[HSE06+D3(BJ)] Pt₂S₂Se₄Sn (C2/m): volume = 20.3 Å³/atom
[MS-B86bl] As₂Os₃ (P-3m1): volume = 15.3 Å³/atom
[r2SCAN meta-GGA] AlGa₄In₂N₇ (Imm2): volume = 12.3 Å³/atom
[SevenNet-l3i5 (machine-learned potential)] KNaNb₂O₆ (R3m): volume = 13.4 Å³/atom
[r2SCAN meta-GGA] NiTe₅ (P2/m): volume = 28.9 Å³/atom
[r2SCAN-L] In₂Pt (Fm-3m): volume = 22.4 Å³/atom; vs experiment: volume = 21.37 Å³/atom (diffraction)
[vdW-DF3-opt1] LaNRu₂Si₂ (I4/mmm): volume = 16.0 Å³/atom
[r2SCAN meta-GGA] MgGeN2 (R3m), -0.5% uniaxial strain along [0001]: volume = 11.9 Å³/atom
[HSE06 hybrid DFT] Na₃S₄Ta (I-42m): volume = 28.4 Å³/atom
[DFT (PBEsol)] Be₂CdHgSe₄ (I-4): volume = 21.8 Å³/atom
[HSE12s] Ag₂Cu₂Rh (C2/m): volume = 14.7 Å³/atom
[PET-MAD-S 1.6 (machine-learned potential)] CaPb₂S₅Sn₂ (Imm2): volume = 25.4 Å³/atom